Simulation summary

According to vdW-DF-C09, the Pd-Ni compound Pd₂Ni in I4/mmm (+2% [001] uniaxial strain) has a DOS within ~0.2 eV of E_F of 1.585 states/eV per atom, a mean carrier speed at the Fermi energy of 2.720 10⁵ m/s, a spin polarization around the Fermi energy of -72.41 % and a largest local spin magnetic moment μ_spin of 0.863 Bohr magnetons.

When MgTe (P63mc) is measured, the volume is 33.00 Å³/atom (diffraction). At the MACE-MPA-0+D3(BJ) (machine-learned potential) level, magnesium telluride (MgTe) in P4/nmm (remark: doubtful: it relaxed to a cell whose proportions differ from the given one's by over 8%) shows an atomic volume of 29.3 Å³ per atom.